1. Th₂Co₁₄B (P4₂/mnm, #136): DFT (r2SCAN) atomic volume 12.8 Å3/atom
2. Mn7Ni2Al7 (Pmmm): DFT (r2SCAN) atomic volume 12.9 Å3/atom
3. SrAgAs (F4̄3m, #216): DFT (PBEsol) atomic volume 25.1 Å3/atom [observed: SrAgAs (P63/mmc): volume 24.55 Å³/atom (diffraction)]
4. Si₅C₅H₂ (P3m1, #156): r²SCAN+rVV10 atomic volume 10.2 Å3/atom
5. CsRbLiGaAs₂ (Pbcm, #57): HSE06+D3 atomic volume 25.9 Å3/atom
6. In17RuWMo2O36 (P1): DFT (r2SCAN) atomic volume 12.2 Å3/atom
7. LaPt₂Au₃ (Imm2, #44): DFT (LDA) atomic volume 18.4 Å3/atom
8. molybdenum(III) oxide (Pbcn, #60): r²SCAN+U atomic volume 11.9 Å3/atom